First-principles data

Cs3Li3P2 (R-3m) | PBEsol | volume per atom 31 Å³/atom
Ga<sub>4</sub>BAs<sub>5</sub> (I-4m2), uniaxial strain ∥ [100]: +1% | HSE06 | volume per atom 21 Å³/atom
titanium ruthenium aluminum carbide (Ti<sub>4</sub>RuAlC<sub>2</sub>) (P-6m2) | PET-OMat-S (machine-learned potential) | volume per atom 13 Å³/atom
TiRu2RhAl2 (Cmmm) | r²SCAN | volume per atom 14 Å³/atom
strontium tin iodide (Sr<sub>2</sub>SnI<sub>6</sub>) (C2/m) | LDA | volume per atom 40 Å³/atom
CsCu<sub>3</sub>SSe (P3m1) | PBEsol | volume per atom 27 Å³/atom
intermetallic BaZnIn<sub>3</sub> (I-4m2) | HISS | volume per atom 28 Å³/atom
calcium nickel silver silicide (CaNiAgSi<sub>2</sub>) (F222) | vdW-DF-cx | volume per atom 17 Å³/atom
NaLi<sub>5</sub>H<sub>4</sub>At<sub>2</sub> (C222) | r2SCAN+D3(BJ)-ATM | volume per atom 16 Å³/atom
Li<sub>2</sub>Mg<sub>2</sub>TlGaO<sub>6</sub> (C2), +1.5% (001) biaxial strain | r²SCAN | volume per atom 10 Å³/atom
intermetallic Pt<sub>2</sub>AgAu<sub>5</sub> (I4/mmm), uniaxial strain ∥ [110]: -3% | PBEsol | volume per atom 16 Å³/atom
calcium tin oxide (Ca<sub>2</sub>SnO<sub>4</sub>) (Pbam) | PBEsol | volume per atom 13 Å³/atom; vs expt.: volume = 13.02 Å³/atom (diffraction)
intermetallic Sc<sub>3</sub>HfZr<sub>2</sub>Ni<sub>6</sub> (C2/m), +1% (001) biaxial strain | PET-MAD-S 1.6 (machine-learned potential) | volume per atom 16 Å³/atom
Ti<sub>2</sub>CN (Pnnm) | PBEsol | volume per atom 10 Å³/atom
LaH<sub>2</sub>I (R-3m) | r2SCAN+D3(BJ) | volume per atom 21 Å³/atom
intermetallic V<sub>5</sub>Fe (Cmmm) | optPBE-vdW | volume per atom 13 Å³/atom
YNiHgGe2 (I-4m2) | HISS | volume per atom 18 Å³/atom
intermetallic MgHfIrGa (F-43m) | HSE06 | volume per atom 16 Å³/atom
titanium vanadium molybdenum oxide (TiV<sub>2</sub>MoO<sub>6</sub>) (R3), +2.4% (11-20) biaxial strain | r²SCAN (remark: doubtful) | volume per atom 11 Å³/atom
A15 V<sub>3</sub>Ga, +1.5% (001) biaxial strain | r²SCAN | volume per atom 14 Å³/atom
ordered Si<sub>0.5</sub>Sn<sub>0.5</sub> (Pmma), +3.6% (001) biaxial strain | HSE06 | volume per atom 28 Å³/atom
rutile-type ZrO2 (P42/mnm) | PBEsol | volume per atom 13 Å³/atom; vs expt.: ZrO2 (P21/c): volume = 11.72 Å³/atom (diffraction)
ordered ZnS<sub>0.2</sub>Te<sub>0.8</sub> (R3m) | PBEsol | volume per atom 26 Å³/atom
GeF<sub>2</sub> (P2<sub>1</sub>2<sub>1</sub>2<sub>1</sub>) | BEEF-vdW (remark: doubtful: it relaxed to a cell whose proportions differ from the given one's by over 8%) | volume per atom 19 Å³/atom; vs expt.: volume = 16.73 Å³/atom (diffraction)